Calculated properties

ordered Mg0.2Zn0.8O in C2/m, No. 12
functional: GGA-PBEsol
calculated minimum direct band gap: 1.693 eV
experimental value: Mg0.2Zn0.8O (alloy, Fm-3m): smallest direct gap 4.73 eV (film, abstract says band gap)

manganese telluride (MnTe) in P63/mmc, No. 194, +3% (11-20) biaxial strain, out-of-plane dimension fixed
functional: MACE-MPA-0 (machine-learned potential)
elastic strain energy: 10.40 meV/atom
mean in-plane stress σ∥ (positive = tensile): 2.301 GPa